Computed values

Formula	Symmetry	System	Method	Remark	Result	measured
tetragonal ZrInSe	P4/nmm	-	PBEsol	-	N(E) within ~0.2 eV of EF 0.512 states/eV per atom	-
MgZnO2	P3m1	4 + 4 superlattice	HSE06	-	calculated bandgap energy 3.0 eV	Mg0.5Zn0.5O (alloy): band gap = 4.5 eV (film)
rhombohedral Mg3S2Se	R3m	-	LAK	doubtful: it includes the strain energy of another functional's geometry	heat of formation -1.6 eV per atom	-
Ta2NbNi	P4/mmm	-	PBEsol	without LO-TO splitting	top zone-centre optical mode 233 1/cm	-
rhombohedral CuCrSe2	R3m	under an applied pressure of 5 GPa	PBEsol+DMFT	-	largest paramagnetic-state d-shell local moment at long times 3.200 μB; largest instantaneous d-shell magnetic moment 3.432 μB	-
rhombohedral RbLi2SbBr6	R-3	under biaxial strain of +1.6% in the (0001) plane	vdW-DF-cx	-	volume per atom 33 Å³/atom	-
Ni3In	I4/mmm	-	r2SCAN+rVV10	-	heat of formation 0.0 eV per atom	Ni3In (P63/mmc): formation enthalpy = -46.93 kJ/mol (298.15 K, experimental value quoted from Schmid)
tetragonal CaRh2P2	I4/mmm	-	LDA	without LO-TO splitting	top zone-centre optical mode 451 1/cm	-
tetragonal V8Pt	I4/mmm	-	r2SCAN	-	heat of formation -0.2 eV per atom	-
tetragonal AuGa2AlAs4	I-42m	-	PET-OMAD-S (machine-learned potential)	without LO-TO splitting	top zone-centre optical mode 329 1/cm	-
Sr2Zn	I4/mmm	-	HSE06	-	bulk modulus 17 GPa	-
cubic Cs2AgGaF6	Fm-3m	-	EV93	-	calculated bandgap energy 3.4 eV	-
tetragonal AgCu2Sn	P4mm	-	PET-OMat-S (machine-learned potential)	-	volume per atom 17 Å³/atom	-
Heusler TaCo2Al	-	uniaxial strain ε = -2.25% along [110]	HSE06	-	N(E) within ~0.2 eV of EF 0.144 states/eV per atom; spin polarization near EF 92.20 %; highest spin magnetic moment among all atomic sites 1.365 μB; ΔE vs. the undeformed cell 7.091 meV per atom; σ_uniaxial (tensile > 0) -7.646 GPa	unstrained TaCo2Al (Fm-3m): ordered moment = 0.75 μB (for Co)
In4AsP3	Pm-3m	+2% uniaxial strain along [110], other dimensions held	r2SCAN	-	N(E) within ~0.2 eV of EF 0.572 states/eV per atom; ΔE vs. the undeformed cell 3.478 meV per atom; σ_uniaxial (tensile > 0) 2.513 GPa	-
cubic MnSi	Pm-3m	-	MS-PBEl	-	N(E) within ~0.2 eV of EF 0.954 states/eV per atom; Fermi velocity averaged over the Fermi surface 4.018 10⁵ m/s	-
orthorhombic Cd2Mg2STeSe2	Amm2	-	vdW-DF3-opt2	doubtful: it includes the strain energy of another functional's geometry	Cd2Mg2SSe3–Cd2Mg2STe3 mixing energy (Amm2 endmembers as reference) 13.82 meV per atom	-
Sn2Bi2TeS4	Cm	-	PBEsol	-	heat of formation -0.4 eV per atom	-
beta-cristobalite SiO2	I-42d	under biaxial strain of +4.5% in the (110) plane	optB88-vdW	-	calculated Eg (direct) 5.438 eV	unstrained SiO2 (P42/mnm): optical gap = 8.75 eV (single crystal, 290 K, optical absorption threshold)
monoclinic CuBr3	C2/m	-	HSE06+D3(BJ)	-	volume per atom 25 Å³/atom	-
tetragonal MgPb2S2Se	I4/mmm	-	PBEsol	-	frequency of the lowest Γ-point optical mode (negative values denote imaginary frequencies) 36.50 1/cm; strong-absorption edge at α = 10 × 10⁴ cm⁻¹ 1.952 eV; optical reflectance for 589 nm light 43.95 %; real refractive index (589 nm) 4.783; real refractive index (193 nm) 1.462; k at 193 nm 1.801	-
Ga3In2Bi5	I-4m2	-	r2SCAN	-	N(E) within ~0.2 eV of EF 0.076 states/eV per atom	-
Mg2ScAg3	P4/mmm	-	HSE06	-	calculated bandgap energy 0.0 eV	-
hexagonal LaIr3Zn2	P6/mmm	-	SevenNet-0 (machine-learned potential)	-	volume per atom 18 Å³/atom	-
AlGaSSe2	R3m	-	rVV10	-	VRH shear modulus G 20.17 GPa; E_Hill 51.76 GPa; elastic stiffness c11 104.2 GPa; elastic stiffness c12 35.41 GPa; elastic stiffness c13 12.65 GPa	-
tetragonal CsRbCdZrO4	I-4	-	LDA	doubtful	hole effective mass mh* harmonically averaged over directions 3.134 m_e	-
rhombohedral MgZn3SeTe3	R3m	-	PBEsol	-	hole effective mass mh* harmonically averaged over directions 0.231 m_e; VRH shear modulus G 20.97 GPa; E_Hill 55.10 GPa; elastic stiffness c11 84.70 GPa; elastic stiffness c12 35.67 GPa	-
trigonal CdZn5Se3Te3	P3m1	-	PBEsol	-	elastic stiffness c44 17.96 GPa; isotropic Poisson ratio (VRH) 0.320; polycrystalline P-wave velocity 3.815 km/s; polycrystalline shear wave velocity 1.961 km/s; θD from elastic constants 220.7 K	-
trigonal SnTi3CGe3	P3m1	-	HSE06	-	volume per atom 18 Å³/atom	-
tetragonal Mg2Sc2Ni	I4/mmm	under biaxial strain of +1% in the (001) plane	r2SCAN	-	volume per atom 20 Å³/atom	-
Fe2Pd4CuPt	Cmmm	at 4 GPa	MACE-MPA-0 (machine-learned potential)	without LO-TO splitting	top zone-centre optical mode 244 1/cm	-
tetragonal Ba4AsTe2I	I4/mmm	-	r2SCAN	-	hole effective mass mh* harmonically averaged over directions 0.566 m_e	-